{"compound": "Al3CuP2Se2", "space_group": "P-4m2", "system": "-1% biaxial strain in the (001) plane", "method": "r²SCAN", "strain energy [meV atom⁻¹]": 1.524, "average in-plane stress (σxx + σyy)/2 (tensile > 0) [GPa]": -1.170}
{"compound": "BiCa2K2As", "space_group": "P4mm", "method": "GGA-PBEsol", "elastic constant C33 [GPa]": 33.05, "elastic constant C44 [GPa]": 6.43, "polycrystalline Poisson's ratio ν (Hill average)": 0.284, "polycrystalline P-wave velocity [km s⁻¹]": 3.148, "vt (polycrystal) [km s⁻¹]": 1.729, "θD^el [K]": 173.8}
{"compound": "SnAuSr", "space_group": "P6_3/mmc", "method": "MACE-MPA-0 (machine-learned potential)", "shear modulus (VRH average) [GPa]": 21.16, "VRH Young's modulus [GPa]": 53.67, "elastic constant C11 [GPa]": 89.44, "elastic constant C12 [GPa]": 41.82, "elastic constant C13 [GPa]": 25.88, "elastic constant C33 [GPa]": 34.23}
{"compound": "InCuAg4", "space_group": "P3m1", "method": "HSEsol", "average DOS within approximately ±0.2 eV of the Fermi level [states/eV per atom]": 0.215}
{"compound": "Mo4WNb", "space_group": "Cmmm", "method": "HSE", "average DOS within approximately ±0.2 eV of the Fermi level [states/eV per atom]": 0.400}
{"compound": "YBiS3", "space_group": "P21/m", "method": "GGA-PBEsol", "θD^el [K]": 260.2}
{"compound": "AuZrCl6", "space_group": "P-1", "method": "GGA-PBEsol", "average DOS within approximately ±0.2 eV of the Fermi level [states/eV per atom]": 0.566}
{"compound": "Pd3Zr", "space_group": "I4/mmm", "lab value": "Pd3Zr (P63/mmc): volume = 15.74 Å³/atom (diffraction)", "method": "PET-OMAD-S (machine-learned potential)", "volume [Å³ per atom]": 15.7}
{"compound": "indium arsenate", "space_group": "I-4", "method": "HSE", "calculated min. direct gap [eV]": 5.072}
{"compound": "BiCdEuK2Sb", "space_group": "I2_12_12_1", "method": "r²SCAN", "remark": "without LO-TO splitting", "highest-frequency Γ mode without LO–TO splitting [cm^-1]": 141}
{"compound": "LiNbO3-type zinc metastannate", "space_group": "R3c", "system": "+2.25% uniaxial strain along [0001]", "method": "GGA-PBEsol", "lowest optical-branch frequency at the BZ center (negative for an imaginary mode) [cm^-1]": 103.6}
{"compound": "Al2GaN3", "space_group": "P4/nmm", "system": "+2.4% biaxial strain in the (110) plane", "method": "r²SCAN", "remark": "without LO-TO splitting", "highest-frequency Γ mode without LO–TO splitting [cm^-1]": 787}
{"compound": "Li3Ti3Ir3SnSi2", "space_group": "Imm2", "system": "+1.5% biaxial strain in the (100) plane", "method": "r2SCAN+D3(BJ)-ATM+SOC", "strain energy [meV atom⁻¹]": 6.730, "average in-plane stress (σxx + σyy)/2 (tensile > 0) [GPa]": 5.051}
{"compound": "germanium disulfide", "space_group": "I-42d", "method": "DD-r2SCANH", "calculated min. direct gap [eV]": 4.317}
{"compound": "SnCu2Au2Sb", "space_group": "I4mm", "system": "-2% biaxial strain in the (001) plane", "method": "MACE-MPA-0 (machine-learned potential)", "lowest optical-branch frequency at the BZ center (negative for an imaginary mode) [cm^-1]": 41.63}
{"compound": "Li2GeSTe2", "space_group": "P3m1", "method": "GGA-PBEsol", "lowest optical-branch frequency at the BZ center (negative for an imaginary mode) [cm^-1]": 47.47}
{"compound": "RhRbF6", "space_group": "R-3m", "method": "GGA-PBEsol", "volume [Å³ per atom]": 16.4}
{"compound": "SnInRhRu", "space_group": "F-43m", "method": "r2SCAN+rVV10", "average DOS within approximately ±0.2 eV of the Fermi level [states/eV per atom]": 0.510, "mean magnitude of the group velocity on the Fermi surface [10⁵ m/s]": 3.748}
{"compound": "Ir2GeSb", "space_group": "Pmc2_1", "method": "SOGGA11", "formation energy from the elements [eV atom⁻¹]": -0.35}
{"compound": "InTlBa2Br5Cl", "space_group": "P1", "method": "DD-RSH-CAM", "calculated band gap [eV]": 5.40}
{"compound": "WGeSi", "space_group": "Fdd2", "method": "GAM", "average DOS within approximately ±0.2 eV of the Fermi level [states/eV per atom]": 0.325}
{"compound": "TlInK2I6", "space_group": "R3", "method": "SCAN", "calculated min. direct gap [eV]": 1.907}
{"compound": "Hf2Al", "space_group": "P-62m", "method": "GGA-PBEsol", "formation energy from the elements [eV atom⁻¹]": -0.20}
{"compound": "ScPbO2F", "space_group": "P2_1/m", "method": "r2SCANh", "calculated band gap [eV]": 3.94}